First-principles data

Within PBE, a 2D slab of InSbSeTe2 (remark: doubtful) is found to have an EA of 4.84 eV. monoclinic AlGaInP3 (Cm, no. 8) (uniaxial [010] strain of -3%) was studied in GFN1-xTB (tight binding), where its total energy per atom referenced to zero strain equals 6.315 meV per atom and its σ (uniaxial, tension positive) equals -2.969 GPa. tetragonal AsO4Tl (I-4, no. 82) was studied in PBE+D3, where its hole effective mass (harmonic mean over directions) equals 5.008 m_0. cubic Li3Bi (Fm-3m) (-2.25% uniaxial strain along [111], other dimensions held) was studied in PBEsol0, where its calculated Eg (direct) equals 2.281 eV. Within PET-MAD-S 1.6+D3(BJ) (machine-learned potential), marcasite-type RuP2 (Pnnm) is found to have a V/N of 14.3 Å³ per atom. Experimentally, it has a volume of 14.42 Å³/atom (diffraction). Sr2RuNbO6 (P4/mmm) was studied in MACE-MPA-0 (machine-learned potential), where its bulk modulus K equals 153 GPa. Within PBEsol, NbBGe2 (P3m1) (remark: without LO-TO splitting) is found to have a maximum zone-center phonon frequency (no LO-TO splitting) of 534 1/cm. Within PBE, In3Ga3As5Sb (Cm) is found to have a shortest Sb nearest-neighbour distance of 2.669 Å and a maximum first-shell bond length around antimony of 2.809 Å. Within PBEsol, La3Pt3Bi4 (I-43d) is found to have an E_form of -0.92 eV/atom. Within LDA (VWN), cubic BiMg3 (Pm-3m, no. 221) (constrained to the Mg3Sb lattice) (remark: doubtful) is found to have an average Fermi velocity of 9.958 10⁵ m/s. Within PBE, hexagonal TaTi (P-6m2, no. 187) is found to have a length of lattice vector a of 2.927 Å, a unit cell dimension c of 4.856 Å, a crystal density of 10.54 g/cc, an average nearest-neighbor distance of 2.927 Å and a minimum nearest-neighbour distance for Ti of 2.927 Å. BaSrHf2O6 (P4/mmm) was studied in r2SCAN, where its calculated Eg equals 3.98 eV. HfZr2TiS8 (R3m) was studied in LDA (remark: doubtful: it includes the strain energy of another functional's geometry), where its E_form equals -1.53 eV/atom. Within r2SCAN, monoclinic Cu3Pt (C2/m, no. 12) (-1.5% isotropic strain within the (100) plane) is found to have a length of lattice vector a of 8.702 Å, a lattice parameter b of 2.691 Å, a unit cell dimension c of 4.341 Å, a crystal density of 12.92 g/cc, an average nearest-neighbor distance of 2.534 Å and a shortest Cu nearest-neighbour distance of 2.514 Å. orthorhombic Ir2NbO8Ru (Cmm2, no. 35) was studied in LDA (remark: doubtful: it includes the strain energy of another functional's geometry), where its E_form equals -1.65 eV/atom. orthorhombic S8TaW3 (Pmm2, no. 25) was studied in PBE+D3(BJ), where its E_form equals -0.99 eV/atom.